Calculated properties

We ran HSE06 on a film, in (110) orientation, of AlIrRuTi (approx. thickness 11 Å, Ga instead of the outermost Al) and found that its calculated electronic band gap is 0.00 eV.
We ran HSE06 on the (010) surface of In4GaPAs4 [Cm] (4.2 Å film) and found that its calculated electronic band gap is 2.26 eV.
We ran r²SCAN on ZnCuMg4 (100) [I422] (slab thickness = 9.8 Å) and found that its calculated electronic band gap is 0.00 eV.
When the (010) surface of Ca3Pd4Sn2 [C2/m] (4.5 Å film) is calculated with HSE06, the calculated electronic band gap is 0.00 eV.
We ran r²SCAN-L on SnW3 [Pm-3n] and found that its calculated electronic band gap is 0.00 eV.
When Nb5Mo4Ru [P4/mmm] is calculated with HSE06, the calculated electronic band gap is 0.00 eV.
We ran HSE06 on ZnScMg2 (110) [P4mm] (slab thickness = 8.9 Å) and found that its calculated electronic band gap is 0.00 eV.
When MgBaPF [P4/nmm] is calculated with HISS+SOC, the calculated electronic band gap is 2.71 eV.
When rock salt SrS (001) (slab thickness = 12.0 Å) is calculated with PBEsol, the calculated electronic band gap is 2.39 eV. In experiments on bulk SrS (Fm-3m), the band gap is 4.1 eV.
When Si4C3Sn [Cm] is calculated with HSEsol, the calculated electronic band gap is 0.00 eV.
We ran r²SCAN on Al2GaBP4 [P3m1] and found that its calculated electronic band gap is 1.07 eV.
We ran r²SCANh on Sn2Pb8Se3S3Te4 [Amm2] and found that its calculated electronic band gap is 0.92 eV.
When WZnO4 (001) [P21/c] (slab thickness = 10.3 Å) is calculated with r²SCAN+rVV10, the calculated electronic band gap is 2.65 eV.
We ran HSE12s on a film, in (001) orientation, of ordered Mg0.2Cd0.8O (~9 Å thick) and found that its calculated electronic band gap is 1.88 eV.
When Ni4YP2 (001) [P42/mnm] (slab thickness = 8.9 Å) is calculated with r²SCAN, the calculated electronic band gap is 0.00 eV.
When a (001) film of Mo2Pd3 (about 10 Å thick ({100} on the underlying cubic axes), with Ni for the outermost Pd) is calculated with r²SCAN, the calculated electronic band gap is 0.00 eV.